First-principles data

crystal, symmetry, system, method, volume calculated with the RPBE functional [Å3/atom], E_form (GGA-RPBE) [eV atom⁻¹], lab value
barium hydroxide, "C2, no. 5", compare: structure, RPBE, 19.31, -1.693, "Ba(OH)2 (phase not stated): formation enthalpy -946.4 kJ/mol (298 K); Ba(OH)2 (P21/c): volume 12.37 Å³/atom (100 K, diffraction)"
B5 Os4, "P6_3/mmc, no. 194", compare: mixture, RPBE, 10.12, -0.247, -
Al1 Ga1 Pt5 Zr1, "I4mm, no. 107", compare: mixture, RPBE, 15.97, -0.896, -
N5 Ta4, "I4/m, no. 87", compare: mixture, RPBE, 11.47, -0.906, -
Ba2 C6 Th1, "C2/c, no. 15", compare: mixture, RPBE, 20.50, -0.055, -
beta-lithium nitride, "P6_3/mmc, no. 194", compare: structure, RPBE, 9.03, -0.251, "Li3N (P6/mmm): volume 11.36 Å³/atom (diffraction), formation enthalpy -164 kJ/mol"